{"compound": "Co1 Mo1 Ni2", "space_group": "P4/mmm", "method": "r2SCAN", "volume [Å³/atom]": 11.5}
{"compound": "cubic ScPb₂TaO₆", "space_group": "Fm3̄m", "system": "pressure: 6 GPa", "method": "HSE06", "volume [Å³/atom]": 13.0}
{"compound": "At1 I7 Sn4", "space_group": "Cm", "method": "r2SCAN+rVV10", "volume [Å³/atom]": 41.0}
{"compound": "silane (SiH₄)", "space_group": "C2/c", "system": "pressure: 4 GPa", "method": "vdW-DF3-opt1", "volume [Å³/atom]": 8.7}
{"compound": "Ga2 O6 Si1 Zn1", "space_group": "P6̄m2", "system": "pressure: 8 GPa", "method": "rev-vdW-DF2", "volume [Å³/atom]": 10.0}
{"compound": "Ca1 O6 Ra1 Sb1 Sc1", "space_group": "F4̄3m", "method": "PET-MAD-S 1.6 (machine-learned potential)", "volume [Å³/atom]": 13.6}
{"compound": "Ge2Mg3ZnO6", "space_group": "P4mm", "method": "rVV10", "volume [Å³/atom]": 14.8}
{"compound": "MoPtAu", "space_group": "Cmmm", "method": "EAM (force field)", "volume [Å³/atom]": 16.2}
{"compound": "B1 Mn6 Zr2", "space_group": "Fm3̄m", "system": "parallel spins", "method": "PBEsol", "volume [Å³/atom]": 12.7}
{"compound": "Ga2Se3S2", "space_group": "Cm", "method": "HSE06", "volume [Å³/atom]": 24.4}
{"compound": "La1 Mg2 O6 W1", "space_group": "R3", "method": "PBEsol", "volume [Å³/atom]": 11.7}
{"compound": "SrS", "space_group": "Pm-3m", "method": "r2SCAN", "volume [Å³/atom]": 24.3, "measured": "SrS (Fm-3m): volume = 27.26 Å³/atom (diffraction)"}
{"compound": "F6 Nb1 Zn1", "space_group": "Fm3̄m", "system": "biaxially strained by -1% in the (001) plane", "method": "vdW-DF-C09", "volume [Å³/atom]": 15.4}
{"compound": "As3 Sb1 Te6", "space_group": "P2₁/m", "system": "biaxially strained by +2.4% in the (001) plane", "method": "HSE06", "volume [Å³/atom]": 32.5}
{"compound": "chi-WCo₃", "system": "(0001)-layered antiferromagnetic order", "method": "PBEsol", "volume [Å³/atom]": 11.1, "measured": "WCo3 (P63/mmc): volume = 11.69 Å³/atom (diffraction)"}
{"compound": "In1 Sr2 Te4 Y1", "space_group": "P2/m", "method": "mBEEF", "volume [Å³/atom]": 36.0}
{"compound": "Ba1 Cu1 N1", "space_group": "C2/c", "method": "PET-OMat-S (machine-learned potential)", "volume [Å³/atom]": 21.3, "measured": "volume = 20.67 Å³/atom (diffraction)"}
{"compound": "AgCu8", "space_group": "P-31m", "system": "+0.5% uniaxial strain along [1-100]", "method": "PET-OMat-S (machine-learned potential)", "volume [Å³/atom]": 12.5}
{"compound": "Ag1 Au1 Pd2 Zn1", "space_group": "Cmcm", "method": "HSE12s", "volume [Å³/atom]": 15.7}
{"compound": "Al7 Ni1", "space_group": "I4/mmm", "method": "optB86b-vdW", "volume [Å³/atom]": 15.2}
{"compound": "Ge2 Pd4 Si2 V2 Zr1", "space_group": "Immm", "method": "PBEsol", "volume [Å³/atom]": 15.0}
{"compound": "ordered Sn₂Ge₀.₅Si₀.₅C", "space_group": "Pm", "system": "pressure: 4 GPa", "method": "PET-MAD-S 1.6 (machine-learned potential)", "volume [Å³/atom]": 20.9}
{"compound": "Al1 Mn5 Pb2", "space_group": "I4/mmm", "method": "HSE06", "remark": "doubtful: it relaxed to a cell whose proportions differ from the given one's by over 8%", "volume [Å³/atom]": 20.1}
{"compound": "NaLiH2S2", "space_group": "Pm", "method": "PBEsol", "volume [Å³/atom]": 16.6}